Computed values

When orthorhombic ZnAs (under 8 GPa) is calculated with HSE06, the computed band gap Eg is 1.01 eV. Experimentally, ZnAs (Pbca) at ambient pressure has a band gap of 0.9 eV (diffuse reflectance).
When LuVO4 (I41/amd) (constrained to the BiVO4 lattice) is calculated with DD-PBE0, the computed band gap Eg is 4.91 eV. Experimentally, unstrained LuVO4 (I41/amd) has a band gap of 3.8 eV (single crystal).
When cubic CdF2 (-1.5% axial strain in the [111] direction) is calculated with HSE06, the computed band gap Eg is 5.16 eV. Measurements on unstrained CdF2 (Fm-3m) find a band gap of 8.0 eV (approximate value).
When Ta3Se (Pm-3n) is calculated with r²SCAN+SOC, the computed band gap Eg is 0.00 eV.